Computed values

Experiment gives BN (hexagonal (layered), P63/mmc) a smallest direct gap of 6.42 eV (film, 300 K, photocurrent excitation spectroscopy).
Q: What does rev-vdW-DF2 give for h-boron nitride in #194 (+1.5% biaxial strain parallel to (0001), zero out-of-plane strain)?
A: The computed lowest direct band-gap energy E_dir is 3.393 eV.

When unstrained CdCl2 (R-3m) is measured, the band gap is 6.4 eV (single crystal, near-normal-incidence reflectance).
Q: What does PBEsol give for orthorhombic cadmium dichloride (CdCl₂) in #58 (keeping the CaCl₂ lattice)?
A: The computed lowest direct band-gap energy E_dir is 2.038 eV.

Q: What does optB88-vdW give for Cd2SSe in R3m?
A: The computed lowest direct band-gap energy E_dir is 0.402 eV.

Q: What does PBEsol0 give for tetragonal NaBr₂F in #123?
A: The computed lowest direct band-gap energy E_dir is 2.528 eV.

Task: estimate the r2SCAN result for orthorhombic SnSi₂O₆ in #21.
Answer: computed lowest direct band-gap energy E_dir 3.781 eV

Task: estimate the GLLB-SC result for InGaAl2P4 in P-42m.
Answer: computed lowest direct band-gap energy E_dir 2.477 eV

Q: What does GW (G0W0 from PBE) give for half-Heusler TiPtGe in F-43m?
A: The computed lowest direct band-gap energy E_dir is 2.129 eV.

When CdTe (P63mc) is measured, the band gap is 1.47 eV (film, UV-Vis absorption).
Q: What does PBE give for wurtzite cadmium(II) telluride in #186 (+3% (0001) biaxial strain)?
A: The computed lowest direct band-gap energy E_dir is 0.447 eV.

Q: What does HSE06@PBE give for hexagonal GaAlIn₂S₆ in #187?
A: The computed lowest direct band-gap energy E_dir is 1.313 eV.

Task: estimate the HSE06 result for rhombohedral GaIn₂Sc₃N₆ in #146.
Answer: computed lowest direct band-gap energy E_dir 2.601 eV

Q: What does r2SCAN give for trigonal Hf₂N₂S in #164?
A: The computed lowest direct band-gap energy E_dir is 2.316 eV.

Q: What does HSE06@PBE give for trigonal InAgAsCl in #156 (+2% (0001) biaxial strain)?
A: The computed lowest direct band-gap energy E_dir is 0.936 eV.